monoclinic AlIn2As2Sb in Cm, no. 8; PET-OMAD-S (machine-learned potential); average volume per atom: 28.2 Å3/atom
RuRhGa2 in P4/mmm; LDA; average volume per atom: 13.1 Å3/atom
3R-copper aluminum oxide; PET-OMat-S+D3(BJ) (machine-learned potential); average volume per atom: 9.9 Å3/atom [expt.: volume = 10.04 Å³/atom (diffraction)]
orthorhombic calcium bismuth oxide (Ca4Bi6O13) in Amm2, no. 38; MACE-MPA-0+D3(BJ) (machine-learned potential); average volume per atom: 16.1 Å3/atom
trigonal intermetallic MoCo2Au2 in P-3m1, no. 164; HSE06; average volume per atom: 15.3 Å3/atom
tetragonal AlBAs2 in P-4m2, no. 115, (001) biaxial strain, ε = -1%; TM; average volume per atom: 17.6 Å3/atom
triclinic niobium vanadium selenide (Nb3VSe10) in P1, no. 1; PET-OMat-S (machine-learned potential); average volume per atom: 23.7 Å3/atom
orthorhombic Be4SO3 in Amm2, no. 38, (001) biaxial strain, ε = +2%; r2SCAN; average volume per atom: 9.1 Å3/atom
rock-salt zinc telluride in Fm-3m, no. 225; PET-OMAD-S (machine-learned potential); average volume per atom: 22.7 Å3/atom [expt.: ZnTe (F-43m): volume = 28.22 Å³/atom (diffraction)]
zinc metasilicate ilmenite, pressure: 10 GPa; r2SCAN+D3(BJ); average volume per atom: 8.5 Å3/atom [expt.: ZnSiO3 (C2/c) at ambient pressure: volume = 11.05 Å³/atom (diffraction)]
tetragonal intermetallic Mn4Fe3Ni in P4/mmm, no. 123; PBEsol; average volume per atom: 10.9 Å3/atom
trigonal zinc hafnium nitride (ZnHfN2) in P3m1, no. 156; LDA; average volume per atom: 11.5 Å3/atom
tetragonal intermetallic V2Ru3Zn in P4/mmm, no. 123; SG4; average volume per atom: 13.2 Å3/atom
half-Heusler IrTiAs in F-43m, no. 216, pressure: 2 GPa; SevenNet-0 (machine-learned potential); average volume per atom: 17.3 Å3/atom
HfZrTiN3 in P-3m1; HSE06; average volume per atom: 10.9 Å3/atom
KLiZnS2 in I-4m2; PBEsol; average volume per atom: 19.8 Å3/atom
tetragonal SnZnAgNaS4 in I-4, no. 82; vdW-DF-cx; average volume per atom: 23.5 Å3/atom
monoclinic mercury lead sulfide (HgPbS2) in Cm, no. 8; BEEF-vdW; average volume per atom: 31.5 Å3/atom
cubic ordered MgTe0.25Se0.75 in Pm-3m, no. 221, (111) biaxial strain, ε = +1%; PBEsol; average volume per atom: 22.0 Å3/atom
orthorhombic intermetallic WRh3Al4 in Pmmm, no. 47; r2SCAN; average volume per atom: 13.7 Å3/atom
cubic intermetallic Ca2AuPd in Fm-3m, no. 225; TPSS; average volume per atom: 22.7 Å3/atom
tetragonal cesium calcium chloride (Cs2CaCl4) in I4/mmm, no. 139; PET-OMat-S (machine-learned potential); average volume per atom: 37.0 Å3/atom
YMn2Zn in R3m; PET-OMat-S (machine-learned potential); average volume per atom: 18.6 Å3/atom
monoclinic strontium zinc fluoride (SrZn2F6) in C2/m, no. 12, (001) biaxial strain, ε = -2.4%; vdW-DF-cx; average volume per atom: 14.4 Å3/atom